Simulation summary

Calculations on N16 W4 Y7 Zr1 (space group P-1) with r²SCAN yield an atomic volume of 15 Å^3/atom.

With r²SCAN, we obtain for lithium orthothiophosphate (space group I-42m) a net magnetic moment μ of 0.0 Bohr magnetons per atom.

With DD-RSH-CAM with spin-orbit coupling, we obtain for silver indium diselenide (space group Pmc21) an offset of the lowest direct gap above the band gap calculated with DD-RSH-CAM of 0.00 eV.

With HSE, we obtain for ordered Mg0.5Zn0.5O (space group P-6m2) a computed minimum direct band gap of 3.82 eV. As measured, Mg0.5Zn0.5O (alloy, P63mc) has a band gap of 4.5 eV (film).

With AMSET (r2SCAN's bands fitted to HSE06's, with spin-orbit coupling), we obtain for GaP (space group P42/mnm) (temperature: 300, bands: hse06, carriers: holes, doping: 19) an AMSET hole drift mobility at T = 300 K of 162 cm² V⁻¹ s⁻¹, a hole mobility μh at 300 K along the second-highest-mobility axis (AMSET) of 193 cm² V⁻¹ s⁻¹, a fraction of hole scattering due to polar phonons in the pure crystal at 300 K of 74 %, a hole POP scattering rate at 300 K (undoped crystal) of 12.3 per ps, a μp from AMSET at 300 K and 10¹⁹ holes/cm³ of 72 cm² V⁻¹ s⁻¹ and a p-type conductivity at p = 10¹⁹ cm⁻³ and 300 K (AMSET) of 115 S/cm. In the lab, GaP (F-43m) shows a hole mobility of 150 cm²/(V s) (300 K, handbook's upper value for pure samples).

Calculations on Pd1 Pt1 S2 (space group I4122) (temperature: 300) with Boltzmann equation in r2SCAN yield an average κL (r2SCAN, 300 K) of 38.4 W/m-K, a κ_lat along the lowest-conductivity axis (T = 300 K, BTE, r²SCAN) of 37.18 W/m-K, an anisotropy factor κ_lat(max)/κ_lat(min) at T = 300 K from the BTE with the r2SCAN meta-GGA of 1.05, a r2SCAN Boltzmann-equation mean phonon linewidth relative to frequency at 300 K of 0.31 % and an off-diagonal share of the lattice thermal conductivity at 300 K from r2SCAN Boltzmann transport of 0.45 %.

With HSE, we obtain for Bi2 F2 O4 Th1 (space group Cmcm) an atomic volume of 15 Å^3/atom.

Calculations on Al1 As1 Be1 Te1 (space group P63mc) (bands: hse06, direction: fastest, kelvin: 300, field: 100, length: 50) with ensemble Monte Carlo (on r2SCAN's valleys corrected by HSE06) yield an electron drift mobility in the field direction from Monte Carlo simulation of 260 cm² V⁻¹ s⁻¹.

Calculations on Al2 Bi1 La1 S6 (space group Pmn21) with r2SCAN with the gap of HSE06, with independent particles yield an imaginary refractive index k of the film at 248 nm of 1.81 and a n (film, λ = 248 nm) of 2.97.

Calculations on Ba2 O8 Pb3 (31-1) (space group C2/m) with r²SCAN yield a surface energy of 0.6 J/m².

With r²SCAN, we obtain for Ba1 Br1 K2 Se3 Y1 (space group P21/m) a shear modulus G of 19 GPa and an elastic modulus of 46 GPa.

With Boltzmann equation in the hybrid HSE06, we obtain for Sr3Ga2P4 (space group C2/c) a wave-like tunneling fraction of κL at 300 K from the Boltzmann transport equation with HSE06 of 8.10 %, a lattice thermal conductivity anisotropy ratio κ_max/κ_min at 300 K (BTE, HSE06) of 1.28, a κL along the lowest-κ direction at 300 K (HSE06, BTE) of 1.90 W/m-K, an average fractional linewidth Γ/ω at T = 300 K from the HSE06 phonon BTE of 1.77 % and an average lattice thermal conductivity at 300 K (HSE06) of 2.2 W/m-K.

With r2SCAN+U, we obtain for Ca4CrIrV2O12 (space group P-1) a shear modulus G of 95 GPa and an elastic modulus of 245 GPa.

With the Bethe-Salpeter equation (on r2SCAN's bands), we obtain for ZnSeO3 (space group Pnma) a Bethe-Salpeter binding energy Eb of the first singlet exciton of 0.639 eV, an E(first bright exciton) − E(S1) of 102 meV, an E(first non-dark singlet) − E(S1) of 102 meV, a total oscillator strength per unit volume of the lowest-energy bright exciton of 0.25 per nm³, a f_osc (first bright exciton, optimal polarization) of 0.8 per nm³ and an E(S1) − E(T1) of 501.5 meV.

With Boltzmann equation in PET-MAD, on a structure that the potential relaxed and DFT didn't, we obtain for quicklime (space group Fm-3m) (temperature: 300) a κC/(κP + κC) at 300 K (phonon BTE, ML potential) of 0.52 %, a fraction of the scattering of heat-carrying phonons arising from four-phonon (4ph) processes at 300 K in a Boltzmann transport calculation with a machine learning interatomic potential (MLIP) of 10.5 %, a phonon MFP at 50% of cumulative κL at 300 K from the Boltzmann transport equation with an MLIP of 29.2 nm, a MLIP lattice thermal conductivity in the a direction at 300 K from the phonon BTE of 26.26 W/m-K, a κL along b at 300 K (BTE, MLIP) of 26.26 W/m-K and a κL,c(300 K) from MLIP + phonon BTE of 26.26 W/m-K. As measured, CaO (rock salt, Fm-3m) has a thermal conductivity of 29 W/(m K) (293 K).

Calculations on indium(III) arsenide (space group Pnnm) with r2SCAN+rVV10 yield an atomic volume of 28 Å^3/atom. Experimentally, InAs (F-43m) has a volume of 27.79 Å³/atom (diffraction).